TaNbC2 in C2/m by r2SCAN meta-GGA -> density 11.04 g/cm³, mean nearest-neighbour distance 2.218 Å, a 10.50 Å, b-axis lattice constant 3.168 Å, lattice constant c 8.937 Å, β angle of the conventional unit cell 115.2 degrees
CsLi2CuO2 (cesium lithium copper oxide) in I4/mmm by DFT (PBEsol) -> density 4.749 g/cm³, mean nearest-neighbour distance 2.126 Å, a 4.157 Å, lattice constant c 9.808 Å, average nearest-neighbor distance at the 13-coordinate Cs site 3.109 Å
In2Ga4AlSb7 in Imm2 by DFT (PBEsol) -> density 5.417 g/cm³, mean nearest-neighbour distance 2.693 Å, a 4.425 Å, b-axis lattice constant 4.425 Å, lattice constant c 43.46 Å, average nearest-neighbor distance at the 4-coordinate Sb site 2.704 Å
GeBi2Se2Te2 in I-4m2 by r2SCAN meta-GGA -> density 7.125 g/cm³, mean nearest-neighbour distance 2.921 Å, a 6.050 Å, lattice constant c 11.51 Å, average nearest-neighbor distance at the 6-coordinate Bi site 3.034 Å
Pb2ZrSnO6 (lead zirconium tin oxide) in R3m by r2SCAN meta-GGA -> density 8.378 g/cm³, mean nearest-neighbour distance 2.123 Å, a 5.840 Å, lattice constant c 14.50 Å, closest interatomic contact involving lead 2.447 Å
SbB7N8 in Pmm2 by PBE+D3(BJ) -> density 3.198 g/cm³, mean nearest-neighbour distance 1.509 Å, a 2.619 Å, b-axis lattice constant 12.86 Å, lattice constant c 4.773 Å, average nearest-neighbor distance at the 3-coordinate Sb site 1.829 Å
FeAl in Pm-3m, +1% biaxial strain in the (110) plane by DFT (PBEsol) -> density 5.886 g/cm³, mean nearest-neighbour distance 2.464 Å, min. Al–1NN distance 2.464 Å, first-shell Al bond distance (max.) 2.489 Å [expt.: unstrained FeAl (Pm-3m): density 5.6 g/cm³]
BaReO3 (barium rhenium oxide) in P63/mmc by DFT (PBEsol) -> density 8.369 g/cm³, mean nearest-neighbour distance 2.174 Å, a 5.671 Å, lattice constant c 5.293 Å, average nearest-neighbor distance at the 6-coordinate Re site 2.008 Å
monoclinic YNbO4 by DFT (PBE) -> density 5.410 g/cm³, mean nearest-neighbour distance 1.960 Å, a 7.139 Å, b-axis lattice constant 11.09 Å, lattice constant c 5.127 Å, β angle of the conventional unit cell 132.0 degrees [expt.: density 5.57 g/cm³ (β-fergusonite, calculated from cell), a = 7.645, b = 10.999, c = 5.317 Å (structure refinement by Weitzel & Schröcke, on the paper's own axes)]
Cd5Zn3Te8 in Cm by DFT (PBE) -> density 5.496 g/cm³, mean nearest-neighbour distance 2.749 Å, a 29.92 Å, b-axis lattice constant 4.558 Å, lattice constant c 7.915 Å, β angle of the conventional unit cell 95.19 degrees
BaMn2As2 (barium manganese arsenide) in I4/mmm by DFT (PBE) (remark: not the ground state) -> density 6.435 g/cm³, mean nearest-neighbour distance 2.607 Å, a 3.898 Å, lattice constant c 13.48 Å, average nearest-neighbor distance at the 4-coordinate Mn site 2.416 Å [expt.: a = 4.163, c = 13.448 Å (ThCr2Si2-type tetragonal, powder X-ray diffraction)]
TaNbWC3 (tantalum niobium tungsten carbide) in P-62m by DFT (PBE) -> density 11.54 g/cm³, mean nearest-neighbour distance 2.133 Å, a 5.273 Å, lattice constant c 5.902 Å